{"formula": "SnPbO2", "sg": "P4mm", "case": "2D form, 1L", "xc": "DFT-LDA", "remark": "doubtful", "ionization energy [eV]": 5.70}
{"formula": "InGaAsSb", "sg": "R3m", "xc": "PET-MAD-S 1.6+D3(BJ) (machine-learned potential)", "volume [Å³ per atom]": 28.2}
{"formula": "ScLiTe2", "sg": "R3m", "xc": "SevenNet-0 (machine-learned potential)", "formation energy [eV per atom]": -1.01}
{"formula": "SnSi7C6Ge2", "sg": "Pm", "xc": "r²SCAN+rVV10", "remark": "doubtful: it includes the strain energy of another functional's geometry", "formation energy [eV per atom]": 0.15}
{"formula": "Si2CGe", "sg": "P3m1", "case": "neutral Si-on-Ge antisite (site 1 of 3), 36-atom cell, from the pure elements", "xc": "r2SCAN meta-GGA", "remark": "doubtful: it includes the strain energy of another functional's geometry", "formation energy [eV]": -0.29}
{"formula": "ordered AlAs0.25P0.75", "sg": "P-43m", "xc": "GGA-PBE", "bulk modulus [GPa]": 79}
{"formula": "rutile molybdenum dioxide(001)", "case": "4.7 Å thick film", "xc": "GGA-PBEsol", "surface energy [J/m²]": 1.48}
{"formula": "Cr2Tl", "sg": "I4/mmm", "case": "(100) surface, 6.1 Å film", "xc": "GGA-PBEsol", "remark": "doubtful", "mean distance to the nearest neighbour [Å]": 2.317, "distance between the film's outermost nuclei [Å]": 5.166, "shortest distance between two atoms [Å]": 2.113}
{"formula": "Ga3InSe2S2", "sg": "P3m1", "case": "V_In (q = 0), periodic cell with 32 atoms", "xc": "PBE+D3", "remark": "doubtful", "net spin moment of the cell [μB]": 0.333, "largest spin moment on one atom [μB]": 0.102}
{"formula": "NiPdCo(11-20)", "sg": "P3m1", "case": "6.5 Å thick film", "xc": "r2SCAN meta-GGA", "density of states within about 0.2 eV of the Fermi level [states/eV per atom]": 0.735, "spin polarisation near the Fermi level [%]": -63.37, "largest spin moment on one atom [μB]": 2.170}
{"formula": "Mg2ZnO3", "sg": "Immm", "xc": "GGA-PBEsol", "lattice constant a [Å]": 2.996, "lattice constant b [Å]": 4.229, "lattice constant c [Å]": 8.969}
{"formula": "NbTaO5", "sg": "Pm", "case": "V_O (q = 0) (site 1 of 5), 28-atom cell, chemical potentials of the pure elements", "xc": "GGA-PBE", "formation energy [eV]": 4.73}
{"formula": "cuprite cuprous oxide", "case": "Pd_Cu, substitution level 1/16", "xc": "GGA-PBEsol", "substitution energy [eV]": 0.48}
{"formula": "Ni2Ti2GeSi(100)", "sg": "Pmn21", "case": "7.3 Å thick film", "xc": "GGA-PBEsol", "density of states within about 0.2 eV of the Fermi level [states/eV per atom]": 1.032}
{"formula": "GaIn2P3", "sg": "P3m1", "case": "Ge_P (next to 4 In), with 16.7% germanium", "xc": "r²SCAN+rVV10", "calculated gap between filled and empty levels [eV]": 0.000}
{"formula": "monoclinic dicopper tin trisulfide(010)", "case": "11.4 Å thick film", "xc": "DFT-LDA", "electron affinity [eV]": 4.91}
{"formula": "Al3Mn6MgAs3", "sg": "P-6m2", "xc": "PET-OMat-S (machine-learned potential)", "shear modulus (Hill average) [GPa]": 70.81, "Young's modulus (Hill average) [GPa]": 173.8, "elastic constant C11 [GPa]": 234.7, "elastic constant C12 [GPa]": 86.43, "elastic constant C13 [GPa]": 26.74, "elastic constant C33 [GPa]": 216.4}
{"formula": "orthorhombic perovskite strontium stannate", "sg": "Pnma", "xc": "GGA-PBE", "volume [Å³ per atom]": 13.7, "observed": "volume = 13.13 Å³/atom (diffraction)"}
{"formula": "ordered GaP0.5As0.5(11-20)", "sg": "P3m1", "case": "7.8 Å thick film", "xc": "GGA-PBEsol", "calculated smallest direct gap [eV]": 1.705, "observed": "GaP0.5As0.5 (alloy, F-43m): smallest direct gap = 2.04 eV (polycrystal, 1e+17 carriers per cm³, 300 K, electroreflectance)"}
{"formula": "ordered Ge0.5Si0.5O2", "sg": "P-421m", "case": "N_O (next to 2 Ge and 1 Si), with 3.12% nitrogen", "xc": "GGA-PBEsol", "net spin moment of the cell [μB]": 1}
{"formula": "elpasolite AlLiNa2H6", "case": "Ag_Li, substitution level 1/4", "xc": "HSE06@PBE", "calculated widest gap near the Fermi level [eV]": 2.251, "calculated gap between filled and empty levels [eV]": 2.251}
{"formula": "trigonal tellurium(10-11)", "sg": "P3221", "case": "8.5 Å thick film", "xc": "GGA-PBE", "remark": "doubtful: it includes the strain energy of another functional's geometry", "surface energy [J/m²]": 0.33}
{"formula": "HfTiN2", "sg": "Pmmn", "case": "neutral N vacancy (next to 2 Hf and 4 Ti), 32-atom cell", "xc": "GGA-PBEsol", "density of states within about 0.4 eV of the Fermi level [states/eV per atom]": 0.380}
{"formula": "Si8Ge7S", "sg": "Cm", "case": "middle pair", "xc": "GGA-PBE", "remark": "doubtful: it includes the strain energy of another functional's geometry", "interaction energy of the pair (negative for attraction) [eV]": 0.117}
{"formula": "fluorite-type SrCl2", "sg": "Fm-3m", "case": "(111) surface, 8.0 Å film", "xc": "PBE+D4", "electron affinity [eV]": 2.02}
{"formula": "hexagonal sodium antimonide(0001)", "sg": "P63/mmc", "case": "4.8 Å thick film", "xc": "GGA-PBE", "electron affinity [eV]": 2.21, "observed": "Na3Sb (hexagonal, P63/mmc): electron affinity = 2.5 eV (n-type)"}
{"formula": "AlGa2P3(100)", "sg": "Imm2", "case": "5.8 Å thick film", "xc": "GGA-PBEsol", "surface energy [J/m²]": 0.98}
{"formula": "KCsH2F4", "sg": "I422", "xc": "r2SCAN meta-GGA", "electron effective mass [electron masses]": 0.53}
{"formula": "Sc2InAl3N6", "sg": "Cm", "case": "neutral N vacancy (next to 2 Al, 2 In and 2 Sc), 36-atom cell, from the pure elements", "xc": "DFT-LDA", "remark": "doubtful: it includes the strain energy of another functional's geometry", "formation energy [eV]": 3.30}
{"formula": "Al2CuAgO4(11-20)", "sg": "P-6m2", "case": "4.4 Å thick film", "xc": "PBE+D4", "calculated band gap [eV]": 0.96}
{"formula": "PbHgSTe(11-20)", "sg": "R3m", "case": "9.6 Å thick film", "xc": "PBEsol+D3(BJ)", "calculated smallest direct gap [eV]": 1.342}
{"formula": "InPd2Sb", "case": "(100) slab, around 8 Å in thickness, indices relative to the ordered structure's axes", "xc": "WC", "work function [eV]": 4.55}